[PBEsol+DMFT] Ag2 Nb1 (P6/mmm), +1.12% shear deformation between [0001] and [11̄00]: largest lasting moment of a d shell in the paramagnet = 0.144 μB, largest instantaneous moment of a d shell = 1.802 μB, mass enhancement of the quasiparticles = 1.154
[DFT (LDA)] SrCu2SnSb2 (P-3m1): elastic constant C33 = 60.74 GPa, elastic constant C44 = 35.30 GPa, Poisson's ratio (Hill average) = 0.304, longitudinal speed of sound in a polycrystal = 3.824 km/s, transverse speed of sound in a polycrystal = 2.030 km/s, elastic Debye temperature = 236.4 K
[r2SCAN+rVV10] Ag1 Al4 Ni2 (R3m) (remark: doubtful: it includes the strain energy of another functional's geometry): energy of formation = -0.15 eV per atom
[MS1] HfTa2Pt2S10 (C2/m): density of states within about 0.4 eV of the Fermi level = 0.279 states/eV per atom
[DFT-r2SCAN] Au5 Mn1 (C2/m): energy of formation = -0.16 eV per atom
[DFT-PBEsol] VMoNi8 (P4/m): elastic constant C33 = 328.6 GPa, elastic constant C44 = 147.0 GPa, Poisson's ratio (Hill average) = 0.320, longitudinal speed of sound in a polycrystal = 6.388 km/s, transverse speed of sound in a polycrystal = 3.289 km/s, elastic Debye temperature = 493.6 K
[PBEsol+DMFT] Ba1 Rh3 Sn2 (P6/mmm): largest lasting moment of a d shell in the paramagnet = 0.041 μB, largest instantaneous moment of a d shell = 1.097 μB, mass enhancement of the quasiparticles = 1.101
[vdW-DF2] F2 I2 Os1 (Cmmm): net moment = 0.00 μB per atom
[HSE06+BSE] YS2 (C2/m), on the lattice of LuS2: refractive index at 589 nm with excitons = 2.820
[rigid-ion Morse (force field)] Ge2 O8 Si1 Sn1 (Cmmm): volume = 9.7 Å³ per atom
[DFT-r2SCAN] K2SiH6 (Fm-3m): Poisson's ratio (Hill average) = 0.246, longitudinal speed of sound in a polycrystal = 4.893 km/s, transverse speed of sound in a polycrystal = 2.839 km/s, elastic Debye temperature = 399.8 K
[PET-OMAD-S (machine-learned potential)] B4 Pt1 V3 (Pmmm), +3% biaxial strain parallel to (001): energy relative to the unstrained cell = 20.93 meV/atom, mean in-plane stress, positive in tension = 11.01 GPa
[DFT-HSE06] Ca1 Ga2 Mg1 Ni1 (P4/mmm), under 3 GPa: density of states within about 0.2 eV of the Fermi level = 0.338 states/eV per atom
[DFT-HSE06] Al1 In5 P4 Sb2 (Cm), uniaxial [010] strain of +1%, laterally clamped: calculated smallest direct gap = 0.455 eV
[PBEsol+SOC] Ag2 Mg1 Se4 Sn1 (I4̄): energy of formation = -0.45 eV per atom
[evGW0@r2SCAN] As4 Be1 Ge1 Mg1 Pb1 (C2), using the MgBeSnPbAs₄ cell parameters (remark: doubtful): calculated band gap = 0.36 eV
[DFT-r2SCAN] cubic perovskite CsPbBr₃, +1% [110] uniaxial strain: volume = 42.1 Å³ per atom [measured: unstrained CsPbBr3 (Pm-3m): volume 40.45 Å³/atom (diffraction)]
[DFT-PBEsol] La2Zr2O7 (P21) (remark: doubtful): hole mass (harmonic mean over directions) = 4.086 m_e
[PET-OMat-S (machine-learned potential)] Fe3 V1 (I4/mmm): volume = 11.8 Å³ per atom
[DFT-r2SCAN] Ag3 Co3 W2 (Amm2), +1.5% shear deformation between [100] and [001]: calculated band gap = 0.00 eV
[DFT-HSE06] Br5 Cl1 Ge1 Rb2 (I4mm): energy of formation = -1.28 eV per atom
[DFT-HSE06] vysotskite (PdS) (P4₂/m): lattice constant a = 6.448 Å, lattice constant c = 6.614 Å, density = 6.690 g/cm³, mean distance to the nearest neighbour = 2.326 Å, shortest distance from Pd to its first shell of neighbours = 2.314 Å, longest distance from Pd to its first shell of neighbours = 2.348 Å [measured: a = 6.43, c = 6.63 Å (tetragonal), density 6.7 g/cm³ (300 K)]
[r2SCAN+D3(BJ)] Cd2Hg2Te3S (P1), -1% uniaxial strain along [001]: calculated smallest direct gap = 0.291 eV
[DFT-r2SCAN] Ir1 Zn7 (Fm3̄m): density of states within about 0.2 eV of the Fermi level = 0.403 states/eV per atom